Q: What does r2SCAN meta-GGA give for AlCd15PTe31Zn16 (Cm, no. 8)?
A: The shear modulus is 19 GPa and the Young's modulus is 50 GPa.

Q: What does r2SCAN meta-GGA give for the (0001) surface of Ca17HgSb6(BO3)6 (P31m) (remark: may be polar)?
A: The surface energy is 0.80 J/m².

Q: What does r2SCAN+rVV10 give for As2GaLiRb2 (010) (Ibam, no. 72)?
A: The semilocal ionisation energy is 1.69 eV and the semilocal electron affinity is 0.19 eV.

Q: What does r2SCAN meta-GGA give for Heusler AlRu2Ti (210) (Fm-3m, no. 225)?
A: The surface energy is 2.68 J/m².

Q: What does r2SCAN+rVV10 give for AlCdCsTe3 (C222_1, no. 20)?
A: The magnetic moment is 0.00 μB per atom.

Experimentally, AgAlO2 (Pna21) has a band gap of 2.8 eV (powder).
Q: What does HSE06 hybrid DFT give for orthorhombic silver aluminate?
A: The calculated band gap is 2.37 eV.

Task: estimate the r2SCAN meta-GGA result for CaFe2Si2 (I4/mmm, no. 139).
Answer: magnetic moment 0.00 μB per atom

Task: estimate the r2SCAN meta-GGA result for Bi2TmY (R-3m, no. 166) (remark: 4f moments left out).
Answer: magnetic moment 0.00 μB per atom